DFT results

With BEEF-vdW, we obtain for tetragonal SrCaSb (No. 139) (under an applied pressure of 6 GPa) a frequency of the lowest Γ-point optical mode (negative values denote imaginary frequencies) of 66.15 cm^-1.
With DD-r²SCANH, we obtain for rhombohedral Be2CdZn2Se5 (No. 160) a calculated energy gap of 2.9 eV.
Calculations on monoclinic AuZn2 (No. 12) with r2SCAN yield a V/N of 15 Å3/atom.
Calculations on monoclinic La3Pt6CuAu2 (No. 12) with PBEsol yield a ρ of 15.27 g/cm³, a mean nearest-neighbour distance of 2.929 Å, an a-axis length of 10.12 Å, a lattice constant b of 6.019 Å, a lattice constant c of 7.304 Å and a conventional unit-cell parameter β of 91.79 deg.
With HSE06, we obtain for cubic Au3Ge (No. 221) a calculated energy gap of 0.0 eV.
Calculations on tetragonal Ti2NbIr (No. 131) with MS-PBEl yield a DOS within ~0.2 eV of E_F of 1.063 states/eV per atom.
With vdW-DF3-opt1, we obtain for monoclinic NbRu2Pt (No. 12) a V/N of 15 Å3/atom.
With LDA+SOC, we obtain for tetragonal Ta3Nb2Ag (No. 123) a DOS within ~0.2 eV of E_F of 0.971 states/eV per atom.
Calculations on rhombohedral LaScSbTe (No. 160) with PBEsol yield a DOS within ~0.2 eV of E_F of 0.469 states/eV per atom, a mean Fermi velocity ⟨v_F⟩ of 5.401 10⁵ m/s, a G_Hill of 33.05 GPa, a VRH Young's modulus of 84.60 GPa, a single-crystal elastic constant C11 of 106.2 GPa and a single-crystal elastic constant C12 of 33.82 GPa.
Calculations on tetragonal rutile stannic oxide (uniaxial strain ε = +1.6% along [110]) with HSE06 yield an a-axis length of 4.798 Å, a lattice constant c of 3.170 Å, a ρ of 6.860 g/cm³, a mean nearest-neighbour distance of 2.059 Å, a shortest O–neighbor distance in the first coordination shell of 2.053 Å and a maximum first-shell bond length around oxygen of 2.092 Å. In the lab, unstrained SnO2 (P42/mnm) shows a = 4.737, c = 3.201 Å (diffraction). In the lab, unstrained SnO2 (tetragonal, P42/mnm) shows a density of 7 g/cm³.
With HSE06, we obtain for Pb2Hg4Se3S3 (P1) (+1% biaxial strain in the (001) plane) a calculated lowest direct band-gap energy E_dir of 2.066 eV.
Calculations on hexagonal LuVN2 (No. 194) (same cell size and shape as LuNbN2) with PET-MAD-S 1.6 (machine-learned potential) yield a frequency of the lowest Γ-point optical mode (negative values denote imaginary frequencies) of 67.85 cm^-1.
Calculations on trigonal ScAu2AgGa2 (No. 164) (same cell size and shape as YAu2AgGa2) with HSE06 yield a DOS within ~0.2 eV of E_F of 0.398 states/eV per atom.
Calculations on Nb3HfCN3 (I4mm) with r2SCAN yield a ρ of 9.555 g/cm³, a mean nearest-neighbour distance of 2.211 Å, an a-axis length of 4.448 Å, a lattice constant c of 8.982 Å and a ⟨d_NN⟩ (Nb site, 6-fold coordination) of 2.233 Å.
Calculations on A15 Ti3Ir (+3.6% isotropic strain within the (001) plane) with PBEsol yield a DOS within ~0.2 eV of E_F of 1.155 states/eV per atom, a strain energy E_s of 12.32 meV atom⁻¹ and a ⟨σ_∥⟩ (tension positive) of 4.371 GPa.
Calculations on monoclinic Cd2HgSe3 (No. 9) (-0.75% isotropic strain within the (001) plane) with Stillinger-Weber (force field) (remark: without LO-TO splitting) yield a highest phonon wavenumber at q = 0 (without LO–TO splitting) of 253 cm^-1.
With LDA, we obtain for hexagonal VRuGe (No. 187) a calculated energy gap of 0.0 eV.
Calculations on orthorhombic CaMgAgAuGa (No. 20) with HSE06 yield a V/N of 22 Å3/atom.
Calculations on rhombohedral CsLiS (No. 166) with HSE06 yield a calculated lowest direct band-gap energy E_dir of 1.891 eV.
With LAK, we obtain for trigonal HfZrS3Te (No. 156) (-0.75% isotropic strain within the (0001) plane) a calculated energy gap of 0.0 eV.
Calculations on trigonal GaAlBAs3 (No. 156) with SOGGA11 yield a Debye temperature from elastic constants of 375.4 K.
With r2SCAN, we obtain for cubic TiIrCoIn (No. 216) a ρ of 11.38 g/cm³, a mean nearest-neighbour distance of 2.697 Å, an a-axis length of 6.228 Å and a ⟨d_NN⟩ (Ti site, 8-fold coordination) of 2.697 Å.
With PBEsol, we obtain for orthorhombic Ca3PdAs4 (No. 71) a calculated energy gap of 0.0 eV.
Calculations on tetragonal YScInN3 (No. 107) (+1.6% isotropic strain within the (001) plane) with LDA yield a V/N of 13 Å3/atom.